Simulation summary

According to HSE06+D3, chalcopyrite ZnGeAs2 has a bulk modulus B0 of 77 GPa.
At the r2SCAN level, Fe2BP3O12 (space group P6_3/m) shows a m_spin(Fe) of 3.93 Bohr magnetons.
According to r2SCAN0, ilmenite-type NiTiO3 (remark: without LO-TO splitting) has a top zone-centre optical mode of 746 cm⁻¹. Experimentally, it has a highest zone-centre phonon of 705 cm⁻¹ (powder, Raman spectroscopy).
At the r2SCANh level, D03 Fe3Ga shows an a of 5.856 Å. Experimentally, Fe3Ga (Fm-3m) has a = 5.812 Å.
At the PBE+U level, tetragonal Mn2Sb shows a volume of 22 Å3/atom. In experiments on it, the volume is 18.17 Å³/atom (diffraction).
At the HSE06 level, GdNi (space group Cmcm) shows a m_spin(Gd) of 7.16 Bohr magnetons and a m_spin(Ni) of 0.18 Bohr magnetons. In experiments on it, the ordered moment is 0.11 μB (orthorhombic CrB type, for Ni, 25 K, Ni L2).
According to LAK, CdSiP2 chalcopyrite has a bulk modulus B0 of 81 GPa. Experiment gives CdSiP2 (I-42d) a bulk modulus of 97 GPa (chalcopyrite).
At the BEEF-vdW level, rhombohedral BiFeO3 (space group R3c) shows a calculated band-gap energy of 1.3 eV.
At the HSEsol level, AuCu3-type UAl3 shows an enthalpy of formation of -0.4 eV/atom. Measurements on it find a formation enthalpy of -25.2 kcal/mol.
At the vdW-DF3-opt2 level, MnGa4 (space group Im-3m) shows a volume of 17 Å3/atom.
At the r2SCAN0 level, trirutile ZnTa2O6 shows a clamped-ion dielectric permittivity ε(∞) of 4.44.
At the vdW-DF2 level, Tl2BiP2S7 (space group C2/c) shows a volume of 29 Å3/atom. When Tl2BiP2S7 (C2/c) is measured, the volume is 25.30 Å³/atom (175 K, diffraction).
According to HSE06+D3, half-Heusler ZrNiSn (space group F-43m) has a bulk modulus B0 of 148 GPa.
At the PBE level, BaFeSi4O10 (space group P4/ncc) shows an isotropic modulus of rigidity of 27.1 GPa, an effective isotropic Young modulus Y of 73.3 GPa, an isotropic Poisson ratio ν of 0.351, an elastic stiffness c11 of 161 GPa, an elastic stiffness c12 of 79.1 GPa and an elastic stiffness c13 of 52.9 GPa.
At the HSE06 level, NaCl-type ThC shows an enthalpy of formation of -0.4 eV/atom. Experimentally, it has a formation enthalpy of -29.6 kcal/mol, or -0.6418 eV/atom (single crystal, 298 K).
According to revPBE, Pb (space group Fm-3m) has an isotropic modulus of rigidity of 10.5 GPa, an effective isotropic Young modulus Y of 28.7 GPa, an isotropic Poisson ratio ν of 0.368, an elastic stiffness c11 of 43.9 GPa, an elastic stiffness c12 of 32.4 GPa and an elastic stiffness c13 of 32.4 GPa. Measurements on it find a shear modulus of 5.4 GPa, a Young's modulus of 15.9 GPa (293 K), a Poisson's ratio of 0.44 (fcc), a C11 of 46.6 GPa (single crystal, 293 K, ultrasonic) and a C12 of 42.3 GPa (fcc, 298 K).
According to revTPSS, Y5Pb3 (space group P6_3/mcm) has an a of 9.003 Å and a length of lattice vector c of 6.581 Å.
According to vdW-DF-cx, Mn3Al2Si3O12 (space group Ia-3d) has an a of 11.636 Å. In the lab, it shows a = 11.621 Å (garnet, 298 K, X-ray diffraction).
According to rVV10, TbIG (Tb3Fe5O12) has an elastic stiffness c33 of 243 GPa, an elastic stiffness c44 of 65.8 GPa and an elastic stiffness c66 of 65.8 GPa.
At the BLYP level, cubic MnV2O4 shows a m_spin(Mn) of 3.75 Bohr magnetons and a m_spin(V) of 1.41 Bohr magnetons. Measurements on MnV2O4 (Fd-3m) find an ordered moment of 4.2 μB (for Mn, roughly, at 5 K, by neutron diffraction, on a powder) and an ordered moment of 1.3 μB (for V, roughly, at 5 K, by neutron diffraction, on a powder).
At the RPBE level, cubic perovskite KZnF3 shows a bulk modulus B0 of 59 GPa. Experimentally, it has a bulk modulus of 77.6 GPa (from measured elastic constants).
According to LDA, CsCl-type CsBr (space group Pm-3m) has a maximum phonon frequency at Γ with the non-analytical term correction of 118 cm⁻¹ and an ωLO(q → 0) of 118 cm⁻¹. Experiment gives CsBr (Pm-3m) a zone-centre LO phonon of 112 cm⁻¹ (infrared reflectivity oscillator fit).
According to MS2, Bi3O4Cl (space group C2/c) has a calculated band-gap energy of 2.5 eV. Experiment gives it an optical gap of 2.79 eV (powder, indirect).
At the vdW-DF3-opt2 level, B1 SrSe (remark: without LO-TO splitting) shows a top zone-centre optical mode of 138 cm⁻¹. Measurements on it find a zone-centre TO phonon of 141 cm⁻¹.
According to r2SCAN+D4, bixbyite In2O3 (space group Ia-3) has an a of 10.135 Å. In the lab, it shows a = 10.118 Å (bulk).
According to PBE0, K3Ta2AsSe11 (space group Cc) (geometry: r2SCAN-rVV10) has a calculated band-gap energy of 2.6 eV.
According to HSEsol, cadmium ferrite (CdFe2O4) has an enthalpy of formation of -1.6 eV/atom. Measurements on it find a formation enthalpy of -1065 kJ/mol (298 K).
At the r2SCANh level, K3Ta2AsS11 (space group Cc) shows a calculated minimum direct energy gap of 2.83 eV. In the lab, it shows an optical gap of 2.21 eV (powder, electronic absorption spectroscopy).
At the LAK level, SrGa2S4 (space group Fddd) shows a volume of 24 Å3/atom.
At the revPBE level, rock-salt TiN (space group Fm-3m) shows a volume of 10 Å3/atom. In the lab, TiN (Fm-3m) shows a volume of 9.49 Å³/atom (diffraction).
At the PBE+D3 level, CuCd(SeO3)2 (space group P21/c) (remark: in its own antiferromagnetic order) shows a net magnetization of 0.0 μB/atom.
At the AM05 level, K4Ge(P2S6)2 (space group C2/c) shows an a of 12.712 Å, a b of 8.150 Å, a length of lattice vector c of 23.620 Å and a unit-cell angle β of 101.85 degrees.